We ran HSE06 on orthorhombic Mg<sub>3</sub>P<sub>2</sub>O<sub>8</sub> in Cmce, orthorhombic (on the lattice of Mg3V2O8) and found that its calculated minimum direct band gap is 6.280 eV.
When monoclinic ordered Ga<sub>0.5</sub>Al<sub>0.5</sub>As in Cm, monoclinic is calculated with PBE0@PBE, the calculated minimum direct band gap is 2.347 eV.
When rhombohedral BaMgSeSO<sub>8</sub> in R3, rhombohedral (at 10 GPa) is calculated with HSE06, the calculated minimum direct band gap is 6.832 eV.
We ran HSEsol on In5Al3PSb7 in Pmm2 and found that its calculated minimum direct band gap is 0.555 eV.
When cubic SrCaFeH<sub>6</sub> in F-43m, cubic is calculated with PBEsol, the calculated minimum direct band gap is 1.280 eV.
We ran HSE06 on Ag2HfTeO6 in R3 and found that its calculated minimum direct band gap is 2.556 eV and its median ħω of optical transitions is 10.48 eV.
We ran revM11 on rhombohedral Rb<sub>3</sub>TaSeTe<sub>3</sub> in R3m, rhombohedral and found that its calculated minimum direct band gap is 6.383 eV.
We ran HSE06+D3 on fcc argon in Fm-3m, cubic and found that its calculated minimum direct band gap is 10.18 eV. Experimentally, it has a band gap of 14.16 eV (solid).
We ran PBEsol on trigonal PbP<sub>2</sub>O<sub>6</sub> in P-31m, trigonal (at 7.5 GPa) and found that its calculated minimum direct band gap is 4.098 eV.
We ran HLE16 on tetragonal Cs<sub>2</sub>SCl<sub>2</sub>Br<sub>4</sub> in I4/mmm, tetragonal (on the lattice of Cs2SeCl2Br4) and found that its calculated minimum direct band gap is 2.310 eV.
We ran HSE06+D3 on trigonal Al<sub>6</sub>Te<sub>2</sub>Se<sub>3</sub>S in P3m1, trigonal (+1% biaxial strain in the (0001) plane) and found that its calculated minimum direct band gap is 2.284 eV, its E(ε) − E(0) is 1.701 meV atom⁻¹ and its half-trace of the in-plane stress tensor (compression negative) is 1.075 GPa.
We ran r2SCAN+D4 on triclinic C<sub>3</sub>H<sub>3</sub>N<sub>7</sub>O<sub>3</sub> in P-1, triclinic (+1.6% biaxial strain in the (100) plane, other dimensions held) and found that its calculated minimum direct band gap is 3.502 eV.
We ran vdW-DF-cx on monoclinic Na<sub>6</sub>AsPS<sub>8</sub> in Pm, monoclinic (+2% uniaxial strain along [001], other dimensions held) and found that its calculated minimum direct band gap is 2.242 eV.
We ran GW (G₀W₀@PBEsol) on rhombohedral Y<sub>3</sub>GaAl<sub>3</sub>P<sub>7</sub> in R3m, rhombohedral (on the lattice of In3GaAl3P7) and found that its calculated minimum direct band gap is 1.723 eV.
When rhombohedral Ba<sub>2</sub>BiTaO<sub>6</sub> in R-3, rhombohedral (at 12 GPa) is calculated with GW (G₀W₀@PBE), the calculated minimum direct band gap is 3.182 eV. When Ba2BiTaO6 (R-3) is measured, the band gap is 3.2 eV (film, 40 nm, optical absorption).
We ran rVV10 on monoclinic C<sub>20</sub>H<sub>8</sub>N<sub>2</sub>S<sub>4</sub> in P2<sub>1</sub>, monoclinic (at 6 GPa) and found that its calculated minimum direct band gap is 1.442 eV.